Simulation summary

With r2SCAN+rVV10, we obtain for B2 IrAl (Pm-3m) (+1.5% biaxial strain in the (111) plane, other dimensions held) a density of states N(E) averaged over approximately E_F ± 0.2 eV of 0.283 states/eV per atom, a strain energy of 10.96 meV atom⁻¹ and an average in-plane stress (σ_xx + σ_yy)/2 (tensile > 0) of 8.447 GPa. Calculations on Nb2CoLaO7Br (P4/mmm) with r2SCAN yield a mean atomic volume of 14.9 A^3/atom. With r2SCAN, we obtain for wurtzite-kesterite CZSiS ((001) in-plane biaxial strain of -3%) a calculated band gap of 2.13 eV. Measurements on unstrained Cu2ZnSiS4 (α, orthorhombic) find a band gap of 3.04 eV. With PET-OMat-S (machine-learned potential), we obtain for Co4SrP3 (P4/mmm) a compression modulus of 108 GPa. With HSE12, we obtain for IrGe (Pnma) a calculated band gap of 0.00 eV. In experiments on it, the band gap is 0 eV (B13, MnP type, a metal, no gap). Calculations on NaGaO2 (P63/mmc) (on the lattice of CuGaO2) with HSE06 yield a calculated band gap of 3.33 eV. Calculations on Ir4Fe3Si (I4/mmm) with PBEsol (remark: not the ground state) yield a ρ of 15.65 g/cc, an average nearest-neighbour interatomic distance of 2.560 Å, an a of 3.862 Å, a lattice parameter c of 13.72 Å and an average nearest-neighbor distance at the 14-coordinate Ir site of 2.746 Å. With OFR2, we obtain for PdTiGe (F-43m) (remark: doubtful: it includes the strain energy of another functional's geometry) a formation energy of -0.66 eV/atom. With PET-OMat-S (machine-learned potential), we obtain for high-pressure cubic palladium difluoride a mean atomic volume of 13.0 A^3/atom. When PdF2 (P42/mnm) is measured, the volume is 13.87 Å³/atom (diffraction). Calculations on Al2Ga2NAs3 (P-4m2) ((001) in-plane biaxial strain of +2.25%) with PBEsol yield a strong-absorption onset (α = 10 μm⁻¹) of 1.426 eV, a reflectance (589 nm) of 31.84 %, a refractive index at 589 nm of 3.410, a k at 589 nm of 0.750, a refractive index at 193 nm of 1.274 and a k at 193 nm of 2.590. With HSE06, we obtain for SiGe (P4122) a calculated band gap of 0.97 eV. Experimentally, Si0.5Ge0.5 (alloy, amorphous) has an optical gap of 1.43 eV (film, hydrogenated a-Si,Ge:H, about 50 at.% Ge, magnetron sputtered, Tauc plot). Calculations on SnGa2Co2 (P-3m1) with PET-OMat-S (machine-learned potential) yield an arithmetic mean of the Voigt and Reuss shear moduli of 49.50 GPa, a VRH Young's modulus of 130.9 GPa, a second-order elastic constant C11 of 189.4 GPa, a second-order elastic constant C12 of 91.32 GPa, a second-order elastic constant C13 of 74.20 GPa and a second-order elastic constant C33 of 248.7 GPa. With GW (G0W0@r2SCAN), we obtain for CsH5P2O8 (P-1) a calculated lowest direct band-gap energy E_dir of 8.946 eV. With PET-OMat-S (machine-learned potential), we obtain for La2SbSe (Fd-3m) a compression modulus of 59 GPa. With PBEsol, we obtain for Cu4Ni3Ir (Cmm2) a mean atomic volume of 11.4 A^3/atom. Calculations on Ag2GeS3 (Cmc21) (uniaxially strained by -1.2% along [010]) with PET-MAD-S 1.6 (machine-learned potential) yield a strain energy of 0.391 meV atom⁻¹ and a stress along the uniaxial loading direction (positive for tension) of -0.451 GPa. With r2SCAN, we obtain for NbHf2TiO8 (C222) an a of 5.588 Å, a lattice parameter b of 10.24 Å, a lattice parameter c of 5.582 Å, a ρ of 6.504 g/cc and an average nearest-neighbour interatomic distance of 2.005 Å. Calculations on Pd8Mo (I4/mmm) ((001) in-plane biaxial strain of +0.75%) with PBEsol yield a strain energy of 1.133 meV atom⁻¹ and an average in-plane stress (σ_xx + σ_yy)/2 (tensile > 0) of 1.595 GPa. With WC, we obtain for Co3Sb (Pm-3m) a compression modulus of 224 GPa. Calculations on Al2WTi2 (P4/mbm) with r2SCAN yield a formation energy of -0.18 eV/atom. With r2SCAN, we obtain for PVO4 (Cmcm) a magnetic moment per atom of 0.33 μ_B/atom. With r2SCAN, we obtain for MnK2CsSe4 (I-42m) (two-up, one-down spin sequence) a largest local magnetic moment (spin contribution) of 2.346 μB and an energy relative to the ferromagnetically initialized state of -2.031 meV per Mn atom. With PET-OMat-S (machine-learned potential), we obtain for In5MnLa (P4/mmm) a mean atomic volume of 25.4 A^3/atom. With PET-MAD-S 1.6 (machine-learned potential), we obtain for Cu4BaSb2 (R-3m) (remark: without LO-TO splitting) a highest phonon wavenumber at q = 0 (without LO–TO splitting) of 182 cm-1. With PBEsol, we obtain for PbGe11 (C222) a formation energy of 0.07 eV/atom. Calculations on In7GaAs4Bi4 (Pm) with PET-OMat-S (machine-learned potential) yield a formation energy of -0.07 eV/atom. Calculations on Li4CaSr5 (P4/mmm) (lattice parameters set to Sr5CaMg4 values) with PBEsol yield a density of states N(E) averaged over approximately E_F ± 0.2 eV of 1.031 states/eV per atom. With r2SCAN, we obtain for VNb2Ti3GeSi2 (Amm2) a density of states N(E) averaged over approximately E_F ± 0.2 eV of 0.789 states/eV per atom. With PET-OMAD-S (machine-learned potential), we obtain for CdAg2GeSSe3 (Amm2) a mean atomic volume of 24.8 A^3/atom. With PBEsol, we obtain for MnBi2O6 (P-31m) a magnetic moment per atom of 0.29 μ_B/atom. Calculations on Cr3Ni2O8 (Cmc21) with PBE+U yield an a of 5.914 Å, a lattice parameter b of 10.07 Å and a lattice parameter c of 9.304 Å. Calculations on C6H14N4O6 (P21/c) (+1.5% biaxial strain in the (100) plane) with SG4 (remark: doubtful) yield an orientationally averaged effective hole mass (harmonic average) of 6.315 m0.